Antimony on the selenium site (SbSe) (site 2 of 2) in Cd2Zn2Se3Te (space group Pmm2, #25) (1 out of 12) was studied in HSE06+D3(BJ), where its computed widest gap near the Fermi level equals 0.858 eV, its computed gap between filled and empty levels equals 0.221 eV, its net spin moment of the cell equals 1 μB and its largest spin moment on one atom equals 0.213 μB.
A neutral niobium-site vacancy (VNb) (next to 6 Se) in Nb2SSe3 (space group P3m1, #156) (24-atom host supercell) was studied in r²SCAN+D3(BJ), where its mean outward shift of the defect site's first shell of neighbours equals 0.024 Å and its largest shift of a host atom equals 0.081 Å.
In the lab, PtPb4 (P4/nbm) shows a volume of 26.55 Å³/atom (diffraction). PtPb4 (space group P4/nbm, #125) was studied in EAM (force field) (remark: doubtful: it relaxed to a cell whose proportions differ from the given one's by over 8%), where its volume equals 29 Å³ per atom.
Within MACE-MPA-0 (machine-learned potential), a neutral Ga vacancy (site 2 of 3) in GaAlN2 (space group Cm) (36-atom cell, from the pure elements) is found to have a formation energy of 6.5 eV.
CoNiCu (space group P3m1, #156) was studied in DFT (r2SCAN), where its density of states within about 0.2 eV of the Fermi level equals 0.918 states/eV per atom, its mean Fermi velocity equals 3.448 10⁵ m/s, its spin polarisation near the Fermi level equals -69.43 % and its largest spin moment on one atom equals 1.905 μB.
A neutral silver-on-sulfur antisite (AgS) in LaAgOS (lanthanum silver oxysulfide) (space group P4/nmm, #129) (32-atom host supercell, chemical potentials taken from the elemental phases) was studied in PW91 (remark: doubtful: it includes the strain energy of another functional's geometry), where its formation energy equals 3.4 eV.
Experiment gives WO3 (phase not stated) a Debye temperature of 380 K (1 to 55 K, calorimetric, heat capacity). WO3 (tungsten(VI) oxide) (space group Cmcm, #63) was studied in DFT (PBEsol), where its shear modulus (Hill average) equals 70.20 GPa, its Young's modulus (Hill average) equals 184.6 GPa, its Poisson's ratio (Hill average) equals 0.315, its longitudinal speed of sound in a polycrystal equals 6.130 km/s, its transverse speed of sound in a polycrystal equals 3.186 km/s and its elastic Debye temperature equals 441.3 K.
Within PBE+D3(BJ), a slab model of the (10-11) surface of Mg (magnesium metal) (thickness of about 11 Å, with substitution of the outermost Mg by Cd) is found to have a density of states within about 0.2 eV of the Fermi level of 0.437 states/eV per atom.